First-principles data

At the HSE06 level, P$_{\mathrm{Se}}$ in CoSeBr (space group P$\bar{1}$) (1 out of 12) shows a computed largest gap near E$_{F}$ of 1.796 eV, a computed electronic gap between occupied and empty levels of 1.796 eV, a total spin magnetic moment of the cell of 1 μ_B and a highest spin moment of any atom of 0.633 μ_B.
At the HSE06 level, neutral V$_{\mathrm{Hf}}$ in NaAg$_{3}$HfS$_{4}$ (space group P$\bar{4}$3m) (simulation box of 36 atoms) shows a computed largest gap near E$_{F}$ of 1.632 eV, a computed electronic gap between occupied and empty levels of 0.000 eV, a total spin magnetic moment of the cell of 4 μ_B and a highest spin moment of any atom of 0.492 μ_B.
According to HSE06, B$_{6}$PAs$_{3}$Sb$_{2}$ (space group P3m1) has a computed largest gap near E$_{F}$ of 1.047 eV and a computed electronic gap between occupied and empty levels of 1.047 eV.
At the DSH level, neutral V$_{\mathrm{K}}$ in KLaO$_{2}$ (space group P6$_{3}$/mmc) (simulation box of 32 atoms) (remark: doubtful: the k-mesh, or the interpolation on it, may be too coarse) shows a computed largest gap near E$_{F}$ of 5.383 eV.
According to HSE06, Hf$_{\mathrm{Mo}}$ (site 2 of 2) in β′-molybdic anhydride (space group P2$_{1}$/c) (1 out of 8) (remark: doubtful: the cell isn't fully relaxed) has a computed largest gap near E$_{F}$ of 2.110 eV, a computed electronic gap between occupied and empty levels of 2.110 eV, a total spin magnetic moment of the cell of 2 μ_B and a highest spin moment of any atom of 0.829 μ_B. Experiment gives undoped MoO3 (Pnma) a band gap of 2.9 eV (direct).
At the BLYP+D3 level, Cs2AgBiBr6 (space group Fm-3m) shows a computed largest gap near E$_{F}$ of 1.309 eV and a computed electronic gap between occupied and empty levels of 1.309 eV. When it is measured, the band gap is 1.95 eV (double perovskite, diffuse reflectance).
At the HISS level, Mg$_{3}$Cd$_{2}$Zn$_{2}$O$_{7}$ (space group Cm) shows a computed largest gap near E$_{F}$ of 3.211 eV and a computed electronic gap between occupied and empty levels of 3.211 eV.
According to HISS, Bi2InSe4I (space group C2/m) has a computed largest gap near E$_{F}$ of 2.081 eV and a computed electronic gap between occupied and empty levels of 2.081 eV.
According to HSE06, Fe$_{\mathrm{Pd}}$ (site 2 of 2) in Na$_{2}$Pd$_{3}$O$_{4}$ (space group Immm) (1 out of 12) (remark: doubtful: the run may have ended in a false, metastable or unconverged electronic or spin state) has a computed largest gap near E$_{F}$ of 1.799 eV, a computed electronic gap between occupied and empty levels of 1.799 eV, a total spin magnetic moment of the cell of 2 μ_B and a highest spin moment of any atom of 1.917 μ_B.
At the HSE06+D3(BJ) level, cinnabar-type HgSe (space group P3221) shows a computed largest gap near E$_{F}$ of 1.536 eV and a computed electronic gap between occupied and empty levels of 1.536 eV. As measured, HgSe (F-43m) has a band gap of 0.0 eV (zero-gap material).
At the LDA level, neutral V$_{\mathrm{Bi}}$ in CsBiO$_{2}$ (space group C2/c) (simulation box of 32 atoms) (remark: doubtful) shows a computed largest gap near E$_{F}$ of 1.055 eV.
At the LDA level, As$_{\mathrm{S}}$ (site 2 of 6) in AgP$_{2}$BiS$_{6}$ (space group P$\bar{1}$) (1 out of 24) shows a computed largest gap near E$_{F}$ of 0.490 eV and a computed electronic gap between occupied and empty levels of 0.252 eV. Measurements on undoped AgP2BiS6 (P-1) find a band gap of 1.7 eV (powder, 295 K, diffuse reflectance).
According to SCAN, InAl$_{2}$As$_{3}$ (space group Pmn2$_{1}$) has a computed largest gap near E$_{F}$ of 1.201 eV and a computed electronic gap between occupied and empty levels of 1.201 eV.
At the WC level, Sb$_{\mathrm{Si}}$ in SrCu$_{2}$SiS$_{4}$ (space group I$\bar{4}$2m) (1 out of 4) shows a computed largest gap near E$_{F}$ of 1.038 eV and a computed electronic gap between occupied and empty levels of 0.000 eV. Experiment gives undoped SrCu2SiS4 (trigonal) a band gap of 3.04 eV.
According to HSE06, neutral F$_{\mathrm{i}}$ in MgZnO$_{2}$ (space group P2/m) (simulation box of 32 atoms) (remark: doubtful) has a computed largest gap near E$_{F}$ of 1.526 eV, a total spin magnetic moment of the cell of 0.000 μ_B and a highest spin moment of any atom of 0.000 μ_B. In the lab, MgZnO2 (alloy, P63mc) shows a band gap of 4.5 eV (film).
According to HISS, PbCd2ZnSe4 (space group Cm) has a computed largest gap near E$_{F}$ of 1.204 eV and a computed electronic gap between occupied and empty levels of 1.204 eV.
According to mBEEF, neutral V$_{\mathrm{As}}$ (site 1 of 2) in In$_{2}$Al$_{2}$PAs$_{3}$ (space group Amm2) (simulation box of 32 atoms) has a computed largest gap near E$_{F}$ of 0.856 eV and a computed electronic gap between occupied and empty levels of 0.000 eV.
At the LDA level, neutral V$_{\mathrm{Cl}}$ in Rb$_{2}$PdF$_{2}$Cl$_{2}$ (space group Pmm2) (simulation box of 28 atoms) shows a computed largest gap near E$_{F}$ of 1.684 eV and a computed electronic gap between occupied and empty levels of 0.640 eV.
At the r2SCAN+D3(BJ) level, antimony at the tellurium position (Sb_{Te}) (6-fold site) in ZnBaTe2O7 (space group Ama2) (on 1 of 8 sublattice sites) (remark: doubtful: the moment doesn't fit the electron count, so bands are partly filled on this k-mesh) shows a computed largest gap near E$_{F}$ of 2.591 eV and a computed electronic gap between occupied and empty levels of 0.000 eV.
According to AK13, Sn$_{3}$Ge$_{4}$Si$_{3}$ (space group Imm2) has a computed largest gap near E$_{F}$ of 0.741 eV and a computed electronic gap between occupied and empty levels of 0.741 eV.
At the rSCAN level, tetragonal BaTiO3 (space group P4mm) shows a computed largest gap near E$_{F}$ of 2.361 eV and a computed electronic gap between occupied and empty levels of 2.361 eV. Experimentally, it has a band gap of 3.2 eV (tetragonal, approximate).
At the r2SCAN0 level, neutral H$_{\mathrm{i}}$ in Zn$_{8}$SeTe$_{7}$ (space group P3m1) (simulation box of 48 atoms) shows a computed largest gap near E$_{F}$ of 2.553 eV and a computed electronic gap between occupied and empty levels of 0.000 eV.
According to r2SCAN, Se substituting for O (site 2 of 5) in K2MgH4Cr2O10 (space group P-1) (1 in 20) has a computed largest gap near E$_{F}$ of 1.936 eV and a computed electronic gap between occupied and empty levels of 1.936 eV.
At the r2SCAN+rVV10 level, Cr$_{\mathrm{Ga}}$ in zinc-blende gallium mononitride (space group F$\bar{4}$3m) (x_Cr = 12.5%) shows a computed largest gap near E$_{F}$ of 0.821 eV and a computed electronic gap between occupied and empty levels of 0.000 eV. In experiments on undoped GaN (zincblende, F-43m), the band gap is 3.28 eV (0 K).
According to N12, Li$_{8}$PtO$_{6}$ (space group R$\bar{3}$) has a computed largest gap near E$_{F}$ of 2.295 eV and a computed electronic gap between occupied and empty levels of 2.295 eV.
At the HSE06 level, neutral S$_{\mathrm{Ni}}$ (site 1 of 2) in LiNiSO$_{4}$F (space group P$\bar{1}$) (simulation box of 32 atoms) shows a computed largest gap near E$_{F}$ of 3.005 eV, a computed electronic gap between occupied and empty levels of 3.005 eV, a total spin magnetic moment of the cell of 0.000 μ_B and a highest spin moment of any atom of 1.780 μ_B.
At the HSE06+D3(BJ) level, Te$_{\mathrm{I}}$ (site 2 of 2) in elemental iodine (space group Cmcm) (1 out of 32) shows a computed largest gap near E$_{F}$ of 0.882 eV, a total spin magnetic moment of the cell of 1 μ_B and a highest spin moment of any atom of 0.507 μ_B. As measured, undoped I (Cmce) has a band gap of 1.24 eV.
According to mBJ, Pd substituting for Cu in Be2CuGaTe4 (space group I-42m) (1 in 4) has a computed largest gap near E$_{F}$ of 0.940 eV and a computed electronic gap between occupied and empty levels of 0.000 eV.
At the rVV10 level, ZrSnPtS$_{6}$ (space group P3m1) shows a computed largest gap near E$_{F}$ of 0.512 eV and a computed electronic gap between occupied and empty levels of 0.512 eV.
At the LDA level, P substituting for Se in Ge4SeTe3 (space group Cm) (1 in 4) shows a computed largest gap near E$_{F}$ of 0.286 eV and a computed electronic gap between occupied and empty levels of 0.000 eV.
At the HSEsol level, RhTe$_{6}$Br$_{3}$ (space group R$\bar{3}$c) shows a computed largest gap near E$_{F}$ of 1.741 eV and a computed electronic gap between occupied and empty levels of 1.741 eV.
At the HSE06 level, neutral V$_{\mathrm{Br}}$ in Ag$_{3}$BrI$_{2}$ (space group Cm) (simulation box of 30 atoms) shows a computed largest gap near E$_{F}$ of 2.836 eV and a computed electronic gap between occupied and empty levels of 0.000 eV.